When unstrained SiO2 (P42/mnm) is measured, the optical gap is 8.75 eV (single crystal, 290 K, optical absorption threshold). HSE06 predicts that monoclinic silica (Cc) (+1.6% biaxial strain in the (010) plane) has a calculated lowest direct bandgap of 7.428 eV. LDA predicts that cubic Rb2SeCl6 (Fm-3m) has a calculated electronic band gap of 2.40 eV. LDA gives cubic MgY2In (Fm-3m) (remark: without LO-TO splitting) a highest-frequency Γ mode without LO–TO splitting of 226 1/cm. r2SCAN gives tetragonal MnCoAl (P4/nmm) a cell volume per atom of 11.4 Å^3/atom. PBEsol predicts that tetragonal CsZnTlF4 (I4mm) (remark: without LO-TO splitting) has a highest-frequency Γ mode without LO–TO splitting of 391 1/cm. r2SCAN predicts that monoclinic Nb3VAu4Al4 (C2/m) has a magnetic moment per atom of 0.18 μB/atom. PBEsol predicts that rhombohedral KAuCl2 (R-3m) has a ΔHf of -1.07 eV per atom. In experiments on BaAg2SnS4 (I222), the volume is 24.78 Å³/atom (diffraction). PBEsol predicts that orthorhombic BaAg2SnS4 (I222) has a cell volume per atom of 24.2 Å^3/atom. PBEsol gives rhombohedral Hf3Ge3N8 (R-3m) (+3% biaxial strain in the (11-20) plane, other dimensions held) a lowest zone-centre optic mode frequency (negative when imaginary) of 44.28 1/cm, an average high-frequency dielectric constant of 9.102 and a static refractive index n(0) averaged over directions of 3.017. LDA predicts that triclinic KHgBiBr3Cl3 (P1) has a me* of 0.74 mₑ. PET-MAD-S 1.6 (machine-learned potential) gives orthorhombic Mg2Cd2ZnTe5 (Imm2) a ΔHf of -0.78 eV per atom. rigid-ion Morse (force field) gives orthorhombic Ba2SrO3 (Immm) a cell volume per atom of 19.5 Å^3/atom. PBEsol predicts that cubic Rh3Pt (Pm-3m) has a bulk resistivity at room temperature of 5.3 micro-ohm cm. r2SCAN+rVV10 gives monoclinic CoSbS4 (C2/m) (remark: without LO-TO splitting) a highest-frequency Γ mode without LO–TO splitting of 383 1/cm. In the lab, ZnSnN2 (amorphous) shows an electron mobility of 5.54 cm²/(V s) (nanostructure, film, 8.4e+18 carriers per cm³, Hall mobility, n-type, annealed at 350 °C, X-ray amorphous, nanocrystalline, Hall effect) and an electron mobility of 2.96 cm²/(V s) (nanostructure, film, 6.5e+18 carriers per cm³, Hall mobility, n-type, annealed at 400 °C, X-ray amorphous, nanocrystalline, Hall effect). PBEsol on HSE06 bands+SOC predicts that chalcopyrite zinc tin nitride has a 300 K electron mobility averaged over x, y and z of 2399 cm2/V·s, an ab-plane electron mobility μe at T = 300 K of 2397 cm2/V·s, a c-axis electron mobility at 300 K of 2403 cm2/V·s, a direction-averaged hole drift mobility at 300 K of 65.23 cm2/V·s, an in-plane (ab) hole mobility at 300 K of 65.22 cm2/V·s and a c-axis hole mobility at 300 K of 65.23 cm2/V·s. HSE06 predicts that trigonal Hf2CN4 (P-3m1) has a calculated electronic band gap of 3.53 eV.